r²SCAN+rVV10 gives Pr2Os2I in P63/mmc a D_calc of 9.40 g/cm³, a decomposition energy (negative if stable) of -72 meV/atom and a DOS at the Fermi level of 0.65 per eV per atom.

r2SCAN gives the (0 0 1) surface plane of AgCu₄ZnO₈ in I-4m2 a r2SCAN-calculated fluorine adsorption energy ΔE_F of 0.32 eV.

the study of a defect (r²SCAN, along one configuration coordinate) predicts that P on S's site in CuBS2 in I-42d has an acceptor-related photoluminescence bandwidth (room temperature) of 0.16 eV.

DD-r²SCANH with spin-orbit coupling predicts that MgZnAl₂GeTe₃ in Pc has a DD-r2SCANH minimum direct gap minus fundamental gap of 0.01 eV.

r2SCAN gives CsCa3O in P4/nmm a D_calc of 2.01 g/cm³, a decomposition energy (negative if stable) of 285 meV/atom, an E_coh per atom of 2.96 eV/atom and a DOS at the Fermi level of 0.54 per eV per atom.

r²SCAN, with faces that a learned potential relaxed and DFT didn't gives ordered CdGe₀.₅Si₀.₅As₂ in I-42m (face: (0 0 1)) a 5 nm particle formation energy from slabs optimized with a machine learning potential rather than DFT of 0.026 eV/atom.

HSE06 predicts that ordered CdSn₀.₅Si₀.₅As₂ in I-4 has a calculated minimum direct band gap of 0.92 eV and a calculated band gap with SOC of 0.84 eV.

r2SCAN gives the (10-11) surface of Mn2Co2Ni2SnGe in R-3m a work function φ of 4.23 eV.

r2SCAN predicts that Sr₂P in R-3m has a shear modulus G of 10 GPa and an elastic modulus of 25 GPa.

r2SCAN gives Cu₂Nb₇TcO₂₀F in Cm a D_calc of 5.90 g/cm³, a decomposition energy (negative if stable) of 69 meV/atom and an E_coh per atom of 6.27 eV/atom.

r2SCAN gives ScGe in P-62m a cell volume per atom of 21.1 A^3/atom.

RPBE predicts that Na₂As₇Te₁₂ in C2/m (compare: mixture) has a RPBE equilibrium volume of 35.21 A^3/atom and an E_form (GGA-RPBE) of -0.054 eV/atom.

HSE06 gives BaZn₃(NH₂)₃ClF₄ in P1 a calculated minimum direct band gap of 5.07 eV, a calculated band gap with SOC of 5.01 eV, a D_calc of 3.39 g/cm³ and a decomposition energy (negative if stable) of 48 meV/atom.

DD-r²SCANH gives rhombohedral Al₄C₃ a calculated E_gap of 2.46 eV. As measured, it has a band gap of 2.3 eV (single crystal, optical absorption).

PBE0 gives Ni₆V₂O₉ in P-31c a ΔE_f of -1.84 eV/atom.

r2SCAN predicts that Hf6Ge4Si4SbTe in Pmm2 has a magnetic moment of 0.00 μ_B/atom.

G0W0 from r²SCAN predicts that wurtzite BN has a calculated minimum direct band gap (G0W0+SOC) of 10.82 eV and a calculated G₀W₀+SOC gap difference E_g(direct) − E_g(fundamental) of 3.44 eV.

r²SCAN+rVV10 gives Ca₄MgTe₅ in R-3m a calculated E_gap of 2.04 eV.

r2SCAN gives Y2ThNi2 in C2/m a largest local moment of 0.14 μB, a μ_0M_s of 0.06 T and an absolute value of the spin polarization at E_F of 21 %.

r²SCAN+rVV10 gives BaHI in P4/nmm a shear modulus G of 18 GPa and an elastic modulus of 44 GPa.

r2SCAN predicts that In₃W₂Se₇ in P-6 has a D_calc of 6.48 g/cm³, a decomposition energy (negative if stable) of 21 meV/atom and an E_coh per atom of 4.03 eV/atom.

r2SCAN gives Li₂BeSiSe₄ in Pc a DOS effective mass of electrons m_de of 2.12 mₑ, a m*_DOS,h of 1.12 mₑ, a minimum energy separation to the next conduction band for states near the CBM of 0.00 eV, an effective electron mass m_n* in the direction of lowest mass of 0.60 mₑ, an electron effective mass in the heaviest direction of 1.95 mₑ and a splitting between the spin-up and spin-down conduction band minima of 0.00 eV.

r²SCAN+rVV10 predicts that Ga₂Si₅O₁₃ in C2/c has a compression modulus of 297 GPa.

r2SCAN gives Mn₄ScN₅ in P3m1 a calculated E_gap of 0.00 eV.

r²SCAN+rVV10 predicts that BiScO₄ in Pca2₁ has a magnetic moment of 0.00 μ_B/atom.

r2SCAN gives ordered Hf₀.₇₅Zr₀.₂₅O₂ in P1 a shear modulus G of 100 GPa and an elastic modulus of 258 GPa.

r2SCAN predicts that Ta2W2Co2PbSn in Pmm2 (remark: the magnetic order is undecided) has a largest local moment of 0.68 μB, a μ_0M_s of 0.00 T, an absolute value of the spin polarization at E_F of 0.00 % and an energy gain of the FM state over the most stable alternative spin configuration of -1 meV per magnetic atom.

r2SCAN gives a native O interstitial in Ba₃WO₆ in Cc a binding energy for single-O insertion of 0.24 eV, a lattice volume expansion due to a single oxygen interstitial of 12.4 Å³ and a difference in total cell magnetic moment (with minus without one interstitial O atom) of 0.00 μB.

r²SCANh gives Zn15PtTi16O48 in P1 a calculated E_gap of 2.24 eV.

r2SCAN gives the (102) surface of MgZn2Be2Te5 in C2 a specific surface energy of 0.36 J m-2.

r2SCAN gives Lu3Sc2N4 in R-3m (no spin) a shear modulus G of 85.5 GPa and an elastic modulus of 214 GPa.

r2SCAN predicts that PtAg₂F in R-3m has a cell volume per atom of 14.6 A^3/atom.